Computed values

We ran r2SCANh on Hg1 In2 S4 (Fd-3m) and found that its theoretical minimum vertical gap between the valence and conduction bands is 1.80 eV. In the lab, Hg1 In2 S4 (Fd-3m) shows a smallest direct gap of 1.75 eV (optical reflection). We ran r2SCANh on O1 Te1 Th1 (P4/nmm) (remark: it relaxed far from the starting structure) and found that its theoretical energy gap is 1.6 eV. As measured, it has an optical gap of 1.45 eV (at an unstated temperature, by optical absorption, on a single crystal). We ran revPBE on CsCl-type TlI (Pm-3m) and found that its lattice parameter a is 4.398 Å. When it is measured, a = 4.2 Å (cP2). We ran HSE06+D3 on α-MoO3 (Pnma) (remark: D3 may have made this false; the highest of several in any direction) and found that its Γ-point LO phonon wavenumber is 1110 cm-1. We ran revTPSS on Bi1 Cu1 O1 Se1 (P4/nmm) and found that its theoretical minimum vertical gap between the valence and conduction bands is 0.46 eV. We ran PBE0 on baddeleyite (ZrO2) and found that its polycrystalline shear modulus G is 95.7 GPa, its Young's modulus of a randomly oriented polycrystal is 249 GPa, its ν_iso is 0.300, its second-order elastic constant C11 is 342 GPa, its second-order elastic constant C12 is 178 GPa and its second-order elastic constant C13 is 105 GPa. Measurements on ZrO2 (P21/c) find a shear modulus of 96 GPa (monoclinic, polycrystal, 298 K), a Young's modulus of 244.2 GPa (monoclinic, polycrystal, 298 K) and a Poisson's ratio of 0.3 (monoclinic, ceramic). When Ti4O7 (P-1) is calculated with rVV10, the magnetic moment is 0.1 μB/atom. When C15 ScIr2 (Fd-3m) is calculated with r²SCAN, the cohesive energy (Ec) is 6.88 eV atom⁻¹.